Computed values

According to r2SCAN, BaIr2Si2 in I4/mmm, tetragonal has a V/N of 21 Å^3/atom.
At the r2SCAN+rVV10 level, LiCuO2 in Cmcm shows a V/N of 10 Å^3/atom.
At the r2SCAN+D4 level, Si3(NH3)Cl11N in R3, rhombohedral shows a V/N of 28 Å^3/atom.
At the r2SCAN+rVV10 level, CsAsF4 in C2 shows a V/N of 20 Å^3/atom. Experiment gives CsAsF4 (P21) a volume of 21.10 Å³/atom (diffraction).
At the r2SCAN level, Ti2Ta3C3N2 in I4/mmm shows a V/N of 11 Å^3/atom.
According to r2SCAN, EuSi2 in P6/mmm, hexagonal has a V/N of 20 Å^3/atom. Experimentally, EuSi2 (P6/mmm) has a volume of 21.24 Å³/atom (diffraction).
At the PBEsol level, KNdRu4P4 in C2/m, monoclinic shows a V/N of 17 Å^3/atom.
At the r2SCAN+U level, Mn2(SO4)3 in C2, monoclinic shows a V/N of 12 Å^3/atom.
At the r2SCAN+rVV10 level, LaCuSb2 in P4/nmm shows a V/N of 25 Å^3/atom.
At the r2SCAN level, K2Be2MnS4 in I222 shows a V/N of 20 Å^3/atom.
According to r2SCAN, Hf2ZrO6 in P-3m1, trigonal has a V/N of 11 Å^3/atom.
At the r2SCAN+U level, NiAl2CrO6 in P1 shows a V/N of 9 Å^3/atom.
According to r2SCAN, LiGeN2 in Pna2_1, orthorhombic has a V/N of 12 Å^3/atom.
At the r2SCAN level, LiMgPdP in F-43m, cubic shows a V/N of 15 Å^3/atom.
According to r2SCAN, Ni5Be3 in P4/mmm, tetragonal has a V/N of 9 Å^3/atom.
According to r2SCAN, Ba7O2(O2)5 in I4mm, tetragonal has a V/N of 18 Å^3/atom.
At the r2SCAN+U+rVV10 level, FeCl2 in Cmc2_1, orthorhombic shows a V/N of 22 Å^3/atom. In experiments on FeCl2 (R-3m), the volume is 21.91 Å³/atom (diffraction).
According to PBE, ScFeC in P42/mmc has a V/N of 13 Å^3/atom.
At the r2SCAN+rVV10 level, PdPtSnO6 in R3, rhombohedral shows a V/N of 12 Å^3/atom.
At the r2SCAN level, CaY2HfO6 in R3, rhombohedral shows a V/N of 14 Å^3/atom.
At the r2SCAN+rVV10 level, PaCI in Pmmn, orthorhombic shows a V/N of 28 Å^3/atom.
According to r2SCAN+U+rVV10, NiTeO4 in P21/c has a V/N of 11 Å^3/atom.
At the r2SCAN+U level, Li3Fe5O8 in C2/m, monoclinic shows a V/N of 9 Å^3/atom.
At the r2SCAN+U level, FeRhO3 in R3c, rhombohedral shows a V/N of 10 Å^3/atom.
According to r2SCAN, YAlGe in Pnma, orthorhombic has a V/N of 20 Å^3/atom. Measurements on YAlGe (Cmcm) find a volume of 20.31 Å³/atom (diffraction).
According to r2SCAN, Os2ZrAl in Fm-3m has a V/N of 16 Å^3/atom.
According to r2SCAN, Sr2CdSnS4 in Pm has a V/N of 26 Å^3/atom.
According to r2SCAN+U, La2CoAlO6 in P2_1/c, monoclinic has a V/N of 11 Å^3/atom.
According to PBE, witherite (BaCO3) has a V/N of 16 Å^3/atom. Experiment gives it a volume of 15.23 Å³/atom (diffraction).
According to PBE, Ta5ReRu4 in R-3m, rhombohedral has a V/N of 16 Å^3/atom.
At the PBE level, LiTlF4 in P2_12_12, orthorhombic shows a V/N of 14 Å^3/atom.
According to PBE, UPt4Hg in F-43m has a V/N of 18 Å^3/atom.